Crystal & Symmetry & System & Functional & Remark & Volume [Å³ per atom] & experiment \\
\hline
WTaAl6 & C2/m & - & LDA & - & 14.9 & - \\
ZrTiO4 & P-4m2 & - & PET-OMAD-S (machine-learned potential) & - & 10.4 & - \\
CoCu & P3m1 & - & MEAM (force field) & - & 11.5 & - \\
HfMoN2 & P-3m1 & at 7.5 GPa & PBEsol & - & 10.4 & - \\
monoclinic PtP2SnSe6 & No. 5 & +1% [001] uniaxial strain & rev-vdW-DF2 & - & 26.3 & - \\
chalcopyrite copper indium telluride & - & +2.25% equibiaxial strain in (110) & PBE & - & 32.2 & unstrained CuInTe2 (I-42d): volume 29.33 Å³/atom (diffraction) \\
tetragonal ZnPb2Cl6 & No. 139 & - & LDA & - & 22.1 & - \\
trigonal ZnMgO2 & No. 156 & +0.8% [0001] uniaxial strain & PET-OMat-S (machine-learned potential) & - & 12.3 & - \\
CaZn2Cu3 & Cmmm & +1.5% uniaxial strain along [100] & PW91 & - & 16.3 & - \\
orthorhombic LiBF4 (lithium tetrafluoroborate) & No. 63 & - & PET-MAD-S 1.6 (machine-learned potential) & doubtful: it relaxed to a cell whose proportions differ from the given one's by over 8% & 10.2 & LiBF4 (P3121): volume 12.67 Å³/atom (200 K, diffraction) \\
Hf2ZrSiO8 & Amm2 & - & LDA & - & 10.3 & - \\
tetragonal PdCo2Mn & No. 99 & - & LDA & doubtful: it relaxed to a cell whose proportions differ from the given one's by over 8% & 11.1 & - \\